First-principles data

- Sr<sub>3</sub>CdF<sub>8</sub> (space group I4/mmm, no. 139): DFT (r2SCAN) volume 15.3 Å³/atom
- FePdAu (space group Cmcm, no. 63): DFT (r2SCAN) volume 15.0 Å³/atom
- K<sub>4</sub>CaPu<sub>3</sub>O<sub>8</sub> (space group R-3m, no. 166): r2SCAN+U volume 16.9 Å³/atom
- MgCu<sub>4</sub>Au (space group F-43m, no. 216): DFT (r2SCAN) volume 13.6 Å³/atom
- Ta<sub>2</sub>WSeS<sub>5</sub> (space group Cm, no. 8): r2SCAN+rVV10 volume 19.4 Å³/atom
- SmYbSe<sub>3</sub> (space group Cmcm, no. 63): r2SCAN+rVV10 volume 25.7 Å³/atom [experiment: volume = 25.57 Å³/atom (diffraction)]
- Ag<sub>3</sub>Sc<sub>3</sub>HfSe<sub>8</sub> (space group R-3m, no. 166): DFT (r2SCAN) volume 23.3 Å³/atom
- C<sub>28</sub>H<sub>26</sub>N<sub>2</sub>O<sub>4</sub>Ti (space group C2, no. 5): r2SCAN+rVV10 volume 9.3 Å³/atom
- YbCu<sub>3</sub>Fe<sub>4</sub>O<sub>12</sub> (space group Im-3, no. 204): r2SCAN+U volume 9.9 Å³/atom [experiment: volume = 9.75 Å³/atom (300 K, diffraction)]
- TlTcHBr6 (space group P1): r2SCAN+rVV10 volume 29.7 Å³/atom
- protoamphibole Mg<sub>7</sub>Si<sub>8</sub>O<sub>22</sub>F<sub>2</sub>: DFT (r2SCAN) volume 11.3 Å³/atom
- Sm<sub>2</sub>CoGe<sub>2</sub> (space group C2/m, no. 12): DFT (r2SCAN) volume 20.9 Å³/atom
- Bi4O5Br2 (space group P21): DFT (r2SCAN) volume 20.5 Å³/atom [experiment: volume = 19.79 Å³/atom (diffraction)]
- PdPt<sub>4</sub>S<sub>8</sub> (space group R-3m, no. 166): DFT (r2SCAN) volume 19.6 Å³/atom
- Zr<sub>3</sub>Co<sub>2</sub>Zn<sub>9</sub> (space group Immm, no. 71): DFT (r2SCAN) volume 15.3 Å³/atom
- TlIn<sub>2</sub>NpI<sub>6</sub> (space group R3, no. 146): r2SCAN+U volume 48.1 Å³/atom
- AgCu<sub>2</sub>PdF<sub>8</sub> (space group C2/m, no. 12): DFT (r2SCAN) volume 12.8 Å³/atom
- IrBi4Br2 (space group C2/m): r2SCAN+rVV10 volume 31.4 Å³/atom
- La4IrPd (space group P21/m): DFT (r2SCAN) volume 29.9 Å³/atom
- Cs<sub>3</sub>GeAsSe<sub>5</sub> (space group P2<sub>1</sub>/c, no. 14): r2SCAN+rVV10 volume 35.1 Å³/atom
- La4Pd3Si (space group Pmm2): DFT (r2SCAN) volume 26.0 Å³/atom
- NaLi2UCl6 (space group R3): r2SCAN+U volume 23.9 Å³/atom
- Cs6CaF8 (space group R-3): DFT (r2SCAN) volume 24.2 Å³/atom
- Zr<sub>3</sub>Ni<sub>2</sub>Ge<sub>4</sub> (space group C2/m, no. 12): DFT (r2SCAN) volume 16.4 Å³/atom